DFT results

K2IrO3 [Immm] / r2SCAN+rVV10 / density 5.29 g/cm³ / E_compound − E_competing phases 16 meV per atom / energy of cohesion 4.32 eV per atom / density of states at the Fermi level 0.18 per eV per atom
Gd2ONF [P-3m1] / r²SCAN / net spin moment 0.0 μB per atom
NaGa3O2F6 [P-3m1] / r2SCAN0 / theoretical bandgap energy 7.6 eV
K3BeF5 [I4/mcm] / r²SCAN / net spin moment 0.0 μB per atom
AlSeI [Pmn21] / GGA-PBE / average volume per atom 36 Å3/atom
Na3MnO4 [Pmn21] / GGA-PBE / average volume per atom 15 Å3/atom
Rb5Au3S4 [C2] / GGA-PBEsol / density 4.49 g/cm³
Ta3Ir13P2 [P4/mmm] / r²SCAN / bulk modulus K 326 GPa
Nb4RhP [P4/mcc] / r²SCAN / E_form -0.5 eV per atom
Ba5Sb3 [I4/mcm] / r²SCAN / density 5.25 g/cm³ / E_compound − E_competing phases 92 meV per atom / energy of cohesion 3.38 eV per atom / density of states at the Fermi level 0.35 per eV per atom; vs experimental value: Ba5Sb3 (Mn5Si3 type, P63/mcm): density 5.25 g/cm³ (X-ray diffraction)
AuPSe4 [P42/mcm] / r2SCAN+rVV10 / average volume per atom 33 Å3/atom
Cm2Zr3O9 [P1] / r²SCAN / average volume per atom 13 Å3/atom
CsAg2I2Cl [P4/mmm] / r²SCAN / ion-clamped dielectric constant (r²SCAN) 4.06
Ca3CrN3 [Cmcm] / r²SCAN / net spin moment 0.0 μB per atom
MnFeGe4 [Cm] / r²SCAN / theoretical bandgap energy 0.0 eV
Sr7Fe2Se10 [C2/m] / r²SCAN / average volume per atom 29 Å3/atom
Cs2Sr9Te9 [I4/mmm] / r2SCAN+rVV10 / maximum magnetic moment on an individual atom 0.05 μB / magnetisation μ_0M 0.01 T / absolute value of the spin polarization at E_F 60 %
NaHoO2 [R-3m] / HSE (remark: 4f levels left out) / theoretical lowest direct bandgap 5.80 eV
Rb2Mn2HCl5 [P4/mmm] / r2SCAN+U / average volume per atom 24 Å3/atom
CdCN2 [R-3m] / r²SCAN / average volume per atom 13 Å3/atom; vs experimental value: volume 13.10 Å³/atom (diffraction)
Cs2GaSbBr6 [Fm-3m] / r2SCAN+rVV10 / density 4.34 g/cm³ / E_compound − E_competing phases 112 meV per atom / energy of cohesion 2.89 eV per atom
cubic potassium aluminate / r²SCAN / density 2.56 g/cm³ / E_compound − E_competing phases 80 meV per atom
Zr4P3 [R-3m] / r2SCAN+rVV10 / average volume per atom 19 Å3/atom
NaCo3Ru4O12 [Im-3] / r²SCAN / net spin moment 0.0 μB per atom
RbCr3O8 [C2/m] / r2SCAN+U / net spin moment 0.0 μB per atom
BaCo2Se3 [Cmcm] / r2SCAN+rVV10 / E_form -0.9 eV per atom
KCuSe [P63/mmc] / HSEsol / E_form -0.8 eV per atom
Fe2CrAl [Fm-3m] / r²SCAN / theoretical bandgap energy 0.0 eV
RaGe [Cmcm] / r²SCAN / density 6.92 g/cm³ / E_compound − E_competing phases -14 meV per atom / energy of cohesion 3.22 eV per atom / density of states at the Fermi level 0.25 per eV per atom
Y6NiAl2 [Fm-3m] / r²SCAN / E_form -0.1 eV per atom
Li2Zn(CO3)2 [R-3] / r²SCAN / density 3.31 g/cm³ / E_compound − E_competing phases 19 meV per atom / energy of cohesion 5.15 eV per atom
GdIBr [P-3m1] / r2SCAN+rVV10 / maximum magnetic moment on an individual atom 7.35 μB / magnetisation μ_0M 0.00 T / lowest energy among non-FM spin configurations, referenced to FM -2 meV per magnetic atom